Simulation summary

tetradymite-type Sb₂SeTe₂ (space group R-3m), two-dimensional structure, 1 layer
functional: HSEsol
calculated band gap Eg: 0.96 eV
expt.: bulk Sb2SeTe2 (R-3m): band gap 0.34 eV (296 K, optical transmission)

Fe-Ni compound Fe₂Ni (space group P-3m1)
functional: PBE
magnetization M: 1.95 μ_B/atom

ordered Si₀.₅Ge₀.₅ (space group P3m1), neutral missing Si atom, 36-atom cell
functional: HSE06
M_tot per cell: 0.000 μ_B
largest on-site spin moment: 0.000 μ_B

SnSi₂CGe₂ (space group Cm)
functional: LDA
remark: doubtful: it includes the strain energy of another functional's geometry
ΔEf: 0.36 eV/atom

In3Ga3Se4S2, sheet
functional: r²SCAN
remark: doubtful
ionization potential: 6.30 eV

Hf2Te3S3, Se substituting for Te (site 3 of 3) in a sheet, under +1% of biaxial strain in its plane, 1 in 12
functional: PBEsol
cell length a: 3.713 Å
cell length b: 5.962 Å
thickness d from the bottommost to the topmost atom: 6.390 Å
mean distance between the dopant and its 4 nearest neighbours: 2.827 Å
relative change in area per atom: 0.000 %

tin carbide (Sn₇C) (space group P-43m)
functional: PBE
cell length a: 6.269 Å
calculated density: 5.683 g/cc
average distance from each atom to its closest neighbor: 2.529 Å
average distance between C and its 4 nearest neighbours: 2.325 Å

Co-Pt-Ni compound CoPt₂Ni₃ (space group C2/m), (100)-oriented surface, 6.4 Å film
functional: EAM (force field)
specific surface energy: 2.49 J m⁻²